First-principles data

Formula & Space group & System & Theory & Remark & Volume [Å³ per atom] & lab value \\
\hline
Cu$_{3}$N (copper(I) nitride) & P6$_{3}$22 & - & r2SCAN meta-GGA & - & 10.8 & Cu3N (Pm-3m): volume 13.87 Å³/atom (diffraction) \\
alpha-germanium telluride & - & - & WC & - & 26.2 & GeTe (Fm-3m): volume 27.27 Å³/atom (diffraction) \\
CdZn$_{4}$Se$_{3}$Te$_{2}$ & R3m & - & DFT (PBEsol) & - & 25.6 & - \\
BeCd3S2Se2 & R3m & - & vdW-DF-cx & - & 23.9 & - \\
SrCaCdS3 & C2/c & - & WC & - & 22.9 & - \\
K$_{2}$ThCu$_{2}$S$_{4}$ & C2/m & at 4.5 GPa & PET-OMat-S+D3(BJ) (machine-learned potential) & - & 20.4 & - \\
ordered Hf$_{0.5}$Zr$_{0.5}$W$_{2}$ & F$\bar{4}$3m & - & DFT (PBEsol) & - & 18.0 & - \\
Sc2CH2 & P-3m1 & +0.5% biaxial strain in the (0001) plane & rMS-RPBEl & - & 11.1 & - \\
FrK2F3 & P-3m1 & +2.4% uniaxial strain along [0001] & HSE06 hybrid DFT & - & 22.9 & - \\
FeBe$_{3}$ & P4/mmm & +1.6% uniaxial strain along [110] & r2SCAN meta-GGA & not the ground state & 8.6 & - \\
ordered Zn$_{0.75}$Cd$_{0.25}$O$_{2}$ & R$\bar{3}$ & - & r2SCAN meta-GGA & - & 10.3 & - \\
Li$_{2}$O (lithium oxide) & Pnma & +1% uniaxial strain along [010] & DFT (PBEsol) & - & 7.7 & unstrained Li2O (Fm-3m): volume 8.19 Å³/atom (diffraction) \\